Computed values

We ran PBEsol on W2InCuO8 (C2/c) and found that its shortest distance from O to its first shell of neighbours is 1.817 Å and its longest distance from O to its first shell of neighbours is 2.232 Å. When InLiO2 (P6_3/mmc) is calculated with vdW-DF-C09, the formation energy is -1.77 eV/atom. We ran MACE-MPA-0 (machine-learned potential) on LuNbO4 (P-4m2) (remark: without LO-TO splitting) and found that its highest zone-center phonon is 629 cm-1. We ran rigid-ion Morse (force field) on CuAlTi2O6 (R3) (-2.25% biaxial strain in the (0001) plane, other dimensions held) and found that its energy relative to the unstrained cell is 16.07 meV/atom and its mean in-plane stress, positive in tension is -12.77 GPa. In the lab, unstrained ZnS (zincblende, F-43m) shows a density of 4.102 g/cm³ (298 K, given as specific gravity). In the lab, unstrained ZnS (β, F-43m) shows a = 5.42 Å. When zincblende ZnS (F-43m) (+0.8% [111] uniaxial strain) is calculated with PBEsol, the lattice constant a is 5.366 Å, the density is 4.189 g/cm³, the mean distance to the nearest neighbour is 2.322 Å, the shortest distance from Zn to its first shell of neighbours is 2.322 Å, the longest distance from Zn to its first shell of neighbours is 2.328 Å and the mean transverse strain is -0.195 %. We ran PET-OMat-S+D3(BJ) (machine-learned potential) on HgCd2Te3 (I-4m2) and found that its bulk modulus is 38 GPa. We ran LDA on cubic CsMnF3 (Pm-3m) (remark: not the ground state; doubtful: it includes the strain energy of another functional's geometry) and found that its formation energy is -2.70 eV/atom. We ran PBE on a freestanding sheet of ordered Cd0.5Zn0.5Cl2 and found that its ionization potential is 7.88 eV. We ran PET-OMat-S (machine-learned potential) on Ti2SiPb (P-6m2) (-1% (0001) biaxial strain) and found that its volume is 19.8 Å³/atom. When a freestanding sheet of Sb2SeTe2 (uniaxial strain of +1.5% parallel to the shortest primitive vector, no Poisson relaxation) is calculated with r²SCAN+D3(BJ) (remark: doubtful), the electron affinity is 4.27 eV. When NiCuCoTi (P4mm) (lattice fixed to that of TiCoCuAl) is calculated with PBEsol, the resistivity times mean free path, ρλ (mean over directions) is 9.670 10⁻¹⁶ Ω m², the resistivity times mean free path, ρλ (in the basal plane) is 8.265 10⁻¹⁶ Ω m² and the resistivity times mean free path, ρλ (along c) is 14.65 10⁻¹⁶ Ω m². When WZr (Cmmm) (lattice fixed to that of ZrTa) is calculated with MACE-MPA-0 (machine-learned potential) (remark: doubtful: it relaxed to a cell whose proportions differ from the given one's by over 8%), the bulk modulus is 137 GPa. When CdK2F2Cl2 (P4/mmm) is calculated with LDA (remark: without LO-TO splitting), the highest zone-center phonon is 481 cm-1. We ran PBEsol on BeZnO2 (I-42d) and found that its hole mass (harmonic mean over directions) is 1.023 m_e. When RbPbBr2I (P4/mmm) is calculated with PBE+D3(BJ) (remark: without LO-TO splitting), the highest zone-center phonon is 106 cm-1. When CdI2-type MgBr2 is calculated with PBE+rVV10L, the elastic constant C33 is 16.44 GPa, the elastic constant C44 is 3.38 GPa and the Poisson's ratio (Hill average) is 0.266. Measurements on TaAl3 (I4/mmm) at ambient pressure find a volume of 15.75 Å³/atom (293 K, diffraction). When D022 TaAl3 (I4/mmm) (at 8 GPa) is calculated with PBE, the volume is 15.1 Å³/atom. We ran PBE+D3(BJ) on Mg2Li (P-3m1) (+2.25% [11-20] uniaxial strain) and found that its density of states within about 0.2 eV of the Fermi level is 0.402 states/eV per atom. We ran MACE-MPA-0 (machine-learned potential) on Co3V (I4/mmm) and found that its lowest optical phonon at the zone centre (negative if imaginary) is 158.2 cm⁻¹. We ran r2SCAN on SnGeSi2O8 (P1) and found that its lattice constant a is 5.125 Å, its lattice constant b is 5.201 Å, its lattice constant c is 9.077 Å, its density is 3.115 g/cm³, its mean distance to the nearest neighbour is 1.685 Å and its shortest distance from Ge to its first shell of neighbours is 1.740 Å. We ran LDA on MgHgSe2 (P-4m2) (on the lattice of CdHgSe2) and found that its shear modulus (Hill average) is 14.01 GPa, its Young's modulus (Hill average) is 38.32 GPa, its elastic constant C11 is 73.99 GPa, its elastic constant C12 is 30.66 GPa and its elastic constant C13 is 41.73 GPa. We ran SevenNet-l3i5 (machine-learned potential) on a freestanding sheet of HfSeTe and found that its mean in-plane Young's modulus of the sheet is 45.43 N/m. When ordered InP0.375As0.625 (Amm2) is calculated with LDA, the volume is 26.6 Å³/atom. When CoMgO2 (Pmc2_1) (-2.25% (001) biaxial strain) is calculated with revPBE, the largest spin moment on one atom is 2.250 μB.